rhombohedral Ta2Sr3O8 in R-3m, +1% uniaxial strain along [1-100] by r²SCAN -> calculated minimum direct band gap 4.856 eV
tetragonal rutile SnO2, +1.6% uniaxial strain along [110] by HSE -> calculated minimum direct band gap 2.833 eV, strain energy 3.399 meV atom⁻¹, σ (uniaxial, tension positive) 5.539 GPa; vs measured: unstrained SnO2 (tetragonal, P42/mnm): band gap 3.6 eV
palmierite-type V2Sr3O8, +2% biaxial strain in the (10-10) plane by HSE -> calculated minimum direct band gap 5.517 eV, strain energy 5.199 meV atom⁻¹, direction-averaged in-plane stress σ_ip (positive for tension) 2.944 GPa; vs measured: unstrained V2Sr3O8 (R-3m): band gap 3.45 eV (powder, 295 K, UV-visible diffuse reflectance)
trigonal W3S2Se2Te2 in P3m1, at 0.5 GPa by evGW@r²SCAN (remark: doubtful: the step to a band edge, which was taken from another method's bands, may not hold here) -> calculated minimum direct band gap 2.161 eV
Sr2BiNbO6 in C2/m by HSE -> calculated minimum direct band gap 3.122 eV
RbCdBiBr6 in P312 by GGA-PBEsol -> calculated minimum direct band gap 3.475 eV
rhombohedral ScCuSeTe in R3m by HSE -> calculated minimum direct band gap 1.694 eV
monoclinic CF4 in C2/c by M11 -> calculated minimum direct band gap 17.45 eV
Hg3HfSe2Br6 in P21/c, +3.38% shear strain between [100] and [010] by GGA-PBEsol -> calculated minimum direct band gap 2.198 eV
Ga3AsTe3 in R3m by BEEF-vdW (remark: doubtful: it relaxed to a cell whose proportions differ from the given one's by over 8%) -> calculated minimum direct band gap 0.265 eV
rhombohedral C3H12InN in R3m by LDA -> calculated minimum direct band gap 4.705 eV
tetragonal Cd4SeSTe2 in I-4 by GGA-PBEsol -> calculated minimum direct band gap 0.579 eV
orthorhombic SrB2O4 in Cccm by HSE -> calculated minimum direct band gap 6.851 eV, median energy of optical transitions 15.79 eV
rhombohedral As2Te3 in R-3c, on the lattice of Sb2Te3 by HSE -> calculated minimum direct band gap 0.855 eV; vs measured: unstrained As2Te3 (monoclinic, C2/m): band gap 1.0 eV (0 K)
orthorhombic MoO3 in Cmcm, +1.6% biaxial strain in the (100) plane, other dimensions held by r²SCAN+rVV10 -> calculated minimum direct band gap 1.207 eV; vs measured: MoO3 (orthorhombic alpha-MoO3, Pnma): smallest direct gap 3.2 eV (nanostructure, diffuse reflectance spectroscopy)
SnMg5Se4Te2 in P3m1 by DD-RSH-CAM -> calculated minimum direct band gap 2.337 eV
trigonal InBN2 in P3m1 by PBEsol+SOC -> calculated minimum direct band gap 0.800 eV
ZrRuCoAl in F-43m by HISS (remark: doubtful: the cell isn't fully relaxed) -> calculated minimum direct band gap 0.985 eV
C10Br8N2 in P21/c, at 2 GPa by HSE06+D3(BJ) -> calculated minimum direct band gap 3.341 eV
orthorhombic Pt3Rb2S4 in Fmmm, -1% biaxial strain in the (001) plane by GGA-PBEsol -> calculated minimum direct band gap 1.427 eV
tetragonal AlKTe2 in I4/mcm by SCAN+rVV10 -> calculated minimum direct band gap 2.183 eV
trigonal Al4Ga4Te3SeS4 in P3m1 by rev-vdW-DF2 -> calculated minimum direct band gap 0.999 eV
rhombohedral Ge4SnSe2Te3 in R-3m by WC -> calculated minimum direct band gap 0.215 eV
PbCd3Te4 in R3m by GGA-PBEsol -> calculated minimum direct band gap 0.976 eV
Pb2Al2O5 in Immm by r²SCAN+rVV10 -> calculated minimum direct band gap 2.478 eV
orthorhombic Mg2BeSeTe2 in Imm2, +2.4% biaxial strain in the (010) plane by HSE -> calculated minimum direct band gap 2.711 eV, median energy of optical transitions 6.184 eV, strain energy 7.867 meV atom⁻¹, direction-averaged in-plane stress σ_ip (positive for tension) 1.914 GPa
triclinic PdS2F6 in P-1 by r²SCAN+rVV10 -> calculated minimum direct band gap 2.184 eV
triclinic C4H5BrN2O in P-1, -3% biaxial strain in the (001) plane by rVV10 -> calculated minimum direct band gap 3.632 eV
trigonal LuLaGeN2O2 in P3m1 by B3PW91 -> calculated minimum direct band gap 2.974 eV
trigonal Cu2SrGeSb2 in P-3m1, -1% biaxial strain in the (0001) plane by HSE (remark: doubtful) -> calculated minimum direct band gap 0.492 eV
rhombohedral Ge3Si3N8 in R3, +3% uniaxial strain along [0001] by GW (G0W0 from r²SCAN) -> calculated minimum direct band gap 4.916 eV
orthorhombic GaSnBO4 in Pnma by GW (G0W0 from r²SCAN) -> calculated minimum direct band gap 4.570 eV